1. AgAu3Ga4O8 (R-3m, #166): DFT-PBEsol cell volume per atom 11.9 Å³ per atom
2. C4CrSiTi2 (P3m1, #156), constrained to the Ti2SiMoC4 lattice: TPSS (remark: doubtful: the run may have ended in a false, metastable or unconverged electronic or spin state) electronic density of states near the Fermi level (within about 0.2 eV) 0.570 states/eV per atom, highest spin moment of any atom 0.000 μ_B
3. Co2HfP2 (I4/mmm, #139): MACE-MPA-0 (machine-learned potential) lowest optical-branch frequency at the BZ center (negative for an imaginary mode) 66.56 1/cm
4. C6H4F8N2O6 (P-1, #2), under uniaxial strain of -1.5% in the [100] direction: vdW-DF3-opt2 calculated band gap E_g 4.32 eV
5. AuCaP (P-6m2, #187): PET-OMat-S (machine-learned potential) formation energy from the elements -0.89 eV atom⁻¹
6. C2Mo3N2Nb (R-3m, #166): DFT-PBEsol cell volume per atom 10.3 Å³ per atom
7. BaN2Zr (P4/nmm, #129), +3% axial strain along [001] at fixed cross-section: DFT-HSE06 calculated band gap E_g 2.18 eV [observed: unstrained BaN2Zr (P4/nmm): band gap = 1.97 eV (polycrystal, optical absorption edge)]
8. GaHfIr2 (Fm-3m, #225), constrained to the HfMnIr2 lattice: HSE03 electronic density of states near the Fermi level (within about 0.2 eV) 0.885 states/eV per atom, mean carrier speed at the Fermi energy 3.220 10⁵ m/s, elastic modulus C11 -50.61 GPa, elastic modulus C12 350.4 GPa, elastic modulus C44 70.22 GPa
9. BrF6Na (R-3m, #166): DFT-PBEsol lowest optical-branch frequency at the BZ center (negative for an imaginary mode) -68.77 1/cm, relative permittivity ε_r (electronic contribution, averaged over directions) 2.550, long-wavelength index of refraction (isotropic average) 1.597, optical birefringence (extraordinary minus ordinary) 0.064
10. TaTi3C2Si2 (Pmm2), at 9 GPa: DFT-PBEsol calculated band gap E_g 0.00 eV
11. N4Sc3V (P2/c, #13): DFT-PBEsol cell volume per atom 10.4 Å³ per atom
12. CuF6La (R-3m, #166): DFT-PBEsol net magnetic moment μ 0.25 Bohr magnetons per atom
13. FeCoPI, sheet: DFT-PBEsol (remark: doubtful) electronic density of states near the Fermi level (within about 0.2 eV) 0.611 states/eV per atom
14. HoIO4Y2 (P4/mmm, #123): DFT-PBEsol cell volume per atom 17.4 Å³ per atom
15. BaBi2S4 (Cmcm, #63), constrained to the SrBi2S4 lattice: DFT-HSE06 calculated direct band gap 1.485 eV, median optical transition energy 4.169 eV
16. InS6Y3 (Cmc21, #36), under uniaxial strain of -1.5% in the [100] direction: DFT-PBEsol electron effective mass m* 0.79 m_e
17. Pt4NiCu5 (P4/mmm), +1% biaxial strain in the (001) plane: DFT-r2SCAN cell length a 2.776 Å, lattice parameter c 16.93 Å, ρ 14.72 g/cm³, average distance from each atom to its closest neighbor 2.573 Å, shortest bond length from Cu to its first coordination sphere 2.442 Å, maximum distance from Cu to its first-shell neighbors 2.904 Å
18. CMn2Si2Ta2 (I4/mmm, #139): DFT-r2SCAN (remark: doubtful) formation energy from the elements -0.33 eV atom⁻¹
19. Co8Fe3Ir3 (Cmmm, #65), under uniaxial strain of +1.5% in the [010] direction: MACE-MPA-0 (machine-learned potential) cell volume per atom 12.1 Å³ per atom
20. Al5InP3Sb3 (P3m1, #156): DFT-HSE06 calculated band gap E_g 0.29 eV
21. ReTe6Zr2 (C2/m, #12): mBEEF (remark: doubtful) spin polarisation near the Fermi level -32.58 %, highest spin moment of any atom 1.081 μ_B
22. beta-Ti3Au (Pm-3n): DFT-r2SCAN electronic density of states near the Fermi level (within about 0.2 eV) 0.897 states/eV per atom
23. InCrO2 (C2/m), -0.75% biaxial strain in the (010) plane: DFT-r2SCAN electronic density of states near the Fermi level (within about 0.4 eV) 0.046 states/eV per atom, highest spin moment of any atom 2.825 μ_B, ΔE vs. the undeformed cell 1.856 meV atom⁻¹, mean biaxial stress (tension positive) -2.877 GPa
24. BaCa3S4 (Cmmm, #65): BLYP formation energy from the elements -2.40 eV atom⁻¹
25. C6H2B2Cl2O4 (P-1, #2): r2SCAN+D3(BJ) (remark: doubtful) electron effective mass m* 2.50 m_e
26. Br6Ca2KTl (R3, #146): sX-LDA absorption edge at α = 10 μm⁻¹ 5.087 eV, optical reflectance for 589 nm light 8.968 %, refractive index at 589 nm 1.855, optical constant k at λ = 589 nm 0.000, refractive index at 193 nm 2.153, optical constant k at λ = 193 nm 1.154
27. AgBi2CuO2S2 (P-4m2, #115): PBEsol+D3(BJ) hole conductivity effective mass (directional harmonic mean) 0.521 m_e
28. KPrS2 (R-3m, #166), +1.6% isotropic strain within the (0001) plane: DFT-r2SCAN spin polarisation near the Fermi level 100 %, highest spin moment of any atom 1.890 μ_B
29. Ni7V (P-6m2, #187): DFT-HSE06 calculated band gap E_g 0.00 eV
30. Br6C2CaO6S2 (R-3, #148): PBEsol+D3(BJ) calculated band gap E_g 3.15 eV
31. C7H3IN4 (P21, #4), 1.5 GPa: r2SCAN+D3(BJ) cell volume per atom 12.0 Å³ per atom [observed: C7H3IN4 (P21) at ambient pressure: volume = 13.22 Å³/atom (100 K, diffraction)]
32. As2Ba6K3O3Sb (C2/m, #12): DFT-HSE06 formation energy from the elements -1.56 eV atom⁻¹